ZrNbC2 [R-3m], neutral Nb vacancy, 28-atom cell, from the pure elements | PW91 (remark: doubtful: it includes the strain energy of another functional's geometry) | formation enthalpy: 6.43 eV
monoclinic InSb<sub>3</sub>Se<sub>3</sub>Te<sub>3</sub> [Cm, No. 8], two-dimensional crystal, number of layers: 2 | LDA | theoretical bandgap: 0.27 eV
HfTi4N5 [R-3m], neutral Ti-on-Hf antisite, 40-atom cell | PBEsol | D(E) averaged from about 0.4 eV below to about 0.4 eV above E<sub>F</sub>: 0.396 states/eV per atom
rhombohedral CdSSeSn [R3m, No. 160], two-dimensional crystal, number of layers: 3 | HSE06@PBE (remark: doubtful) | ionization energy: 5.58 eV
triclinic As<sub>3</sub>Be<sub>4</sub>Ca<sub>2</sub>P [P1, No. 1], Se<sub>As</sub> defect (site 2 of 3), 1 out of 15 | MACE-MPA-0 (machine-learned potential) | substitution energy E<sub>sub</sub>: -0.58 eV
orthorhombic AlIn<sub>3</sub>N<sub>3</sub>Sb [Pmm2, No. 25], Sb<sub>Al</sub> (q = 0) defect, relative to the pure elements, supercell of 32 atoms | SevenNet-l3i5 (machine-learned potential) | formation enthalpy: 1.78 eV
2H-CaGe<sub>2</sub> | PBEsol | formation energy per atom: -0.51 eV/atom
Ta2Nb2AsP3 [Cm], Mo substituting for Ta (site 2 of 4), 12.5% Mo | PBEsol | D(E) averaged from about 0.4 eV below to about 0.4 eV above E<sub>F</sub>: 0.243 states/eV per atom
monoclinic AgAl<sub>6</sub> [C2/m, No. 12], (100) facet, film 4.3 angstroms in thickness | EAM (force field) | specific surface energy: 1.14 J/m2
rock-salt LaTe [Fm-3m, No. 225], (110) facet, film 9.0 angstroms in thickness | LDA | E<sub>vac</sub> − E<sub>F</sub>: 3.19 eV
rhombohedral Al<sub>3</sub>GaO<sub>6</sub> [R3, No. 146] | PBEsol | mean atomic volume: 8.8 Å³ per atom
orthorhombic Fe<sub>2</sub>NiPt [Pmmm, No. 47] | PBEsol | cell parameter a: 2.615 Å | lattice constant b: 3.611 Å | lattice parameter c: 5.155 Å | calculated density: 12.47 g/cc | avg. NN distance r<sub>NN</sub>: 2.484 Å | minimum nearest-neighbour distance: 2.413 Å
orthorhombic HfO<sub>4</sub>Sn [Cmmm, No. 65], (100) facet, film 6.7 angstroms in thickness | rSCAN | ionization energy: 8.06 eV
monoclinic HfO<sub>8</sub>Ti<sub>2</sub>W [P2, No. 3] | MACE-MPA-0 (machine-learned potential) | B<sub>0</sub>: 151 GPa
willemite-II N<sub>4</sub>Si<sub>3</sub>, C<sub>N</sub> defect, 1 out of 16 | PBEsol | net spin magnetization integrated over the cell: 1 Bohr magnetons | maximum atom-resolved spin moment: 0.218 Bohr magnetons
trigonal Ge<sub>2</sub>Sc<sub>2</sub>Te<sub>5</sub> [P-3m1, No. 164], Cu<sub>i</sub> (q = 0) defect, relative to the pure elements, supercell of 36 atoms | LDA | formation enthalpy: 0.61 eV
rhombohedral Bi<sub>2</sub>GeTe<sub>4</sub> [R3m, No. 160], two-dimensional crystal, 1-layer slab | rev-vdW-DF2 (remark: doubtful) | ionization energy: 4.80 eV
monoclinic Se<sub>4</sub>VZr [Pc, No. 7], (010) facet, film 6.3 angstroms in thickness | MACE-MPA-0 (machine-learned potential) | specific surface energy: 0.43 J/m2
RbLaSi4 [C2221] | PET-OMat-S (machine-learned potential) | θ<sub>D</sub>^el: 286.3 K
zircon-type O<sub>4</sub>PSc [I4<sub>1</sub>/amd, No. 141], As<sub>P</sub> defect, 1 out of 6 | r2SCAN | theoretical maximum gap around the Fermi energy: 5.011 eV | theoretical occupied-unoccupied gap: 5.011 eV [experiment: undoped O4PSc (I41/amd): optical gap 7.5 eV (powder, exciton peak in VUV luminescence excitation spectrum)]
CaLa2RuO6 [R-3] | PBE | maximum atom-resolved spin moment: 1.459 Bohr magnetons
Mg₄SSeTe₂ [Pm], bismuth dopant on a selenium site, 1 of 4 replaced | MACE-MPA-0 (machine-learned potential) | substitution energy E<sub>sub</sub>: 2.71 eV
trigonal C<sub>2</sub>GeSi [P3m1, No. 156], C<sub>Si</sub> (q = 0) defect (site 2 of 2), relative to the pure elements, supercell of 32 atoms | MACE-MPA-0 (machine-learned potential) | formation enthalpy: 4.39 eV
hexagonal Co<sub>9</sub>IrRh<sub>2</sub> [P-62m, No. 189] | RPBE (remark: doubtful: it includes the strain energy of another functional's geometry) | formation energy per atom: 0.05 eV/atom
tetragonal Ga<sub>2</sub>Pd<sub>2</sub>Sm [I4/mmm, No. 139], (100) facet, film 4.1 angstroms in thickness | LDA | E<sub>vac</sub> − E<sub>F</sub>: 4.13 eV
rhombohedral AlGa<sub>3</sub>Mg<sub>2</sub>O<sub>8</sub> [R-3m, No. 166] | PBEsol+D3(BJ) (remark: doubtful: it includes the strain energy of another functional's geometry) | formation energy per atom: -2.47 eV/atom
rhombohedral Al<sub>2</sub>Se<sub>3</sub> [R3, No. 146], V<sub>Al</sub> (q = 0) defect (3-fold site), 30-site supercell, μ_Al at the Al-rich limit | LDA (remark: doubtful: it includes the strain energy of another functional's geometry) | formation enthalpy: 2.22 eV
monoclinic Cd<sub>2</sub>O<sub>7</sub>P<sub>2</sub> [C2/m, No. 12] | MACE-MPA-0+D3(BJ) (machine-learned potential) | formation energy per atom: -2.11 eV/atom
C, two-dimensional crystal | PBE | E<sub>vac</sub> − E<sub>F</sub>: 4.22 eV
MgZnW2O8 [P2], Cl substituting for O (site 2 of 4), 1 in 16 | PBE | cell parameter a: 4.864 Å | lattice constant b: 5.949 Å | lattice parameter c: 5.067 Å | average bond length at the dopant site (3 nearest neighbors): 2.466 Å | relative change in mean atomic volume: 6.980 %
tetragonal CNNb<sub>2</sub> [P4/mmm, No. 123] | PBEsol | D(E) averaged from about 0.4 eV below to about 0.4 eV above E<sub>F</sub>: 0.419 states/eV per atom
hexagonal BiNa<sub>6</sub>Sb [P-6m2, No. 187], (11-20) facet, film 5.4 angstroms in thickness | PBE+D3 (remark: doubtful: it includes the strain energy of another functional's geometry) | specific surface energy: 0.43 J/m2